Computed values

Task: estimate the GGA-PBEsol result for a hcp Ti(112̄0) slab (thickness t = 5.8 Å).
Answer: calculated E_gap 0.00 eV
When bulk Ti (P63/mmc) is measured, the band gap is 0 eV (a metal, no gap).

Q: What does HSEsol give for a sheet of HfZrSe4 (C2/m) (2 layers)?
A: The E_vac − E_CBM is 5.10 eV.

Q: What does RPBE give for the (001) surface of orthorhombic NiGe (Pnma) (11.5 Å film)?
A: The calculated E_gap is 0.00 eV.

Q: What does PBE+D3(BJ) give for an isolated sheet of In₂SeS (P3m1) (2-layer stack)?
A: The mean nearest-neighbour distance is 2.593 angstrom, the vertical distance between the top and bottom atoms is 13.38 angstrom and the average interlayer spacing is 8.020 angstrom.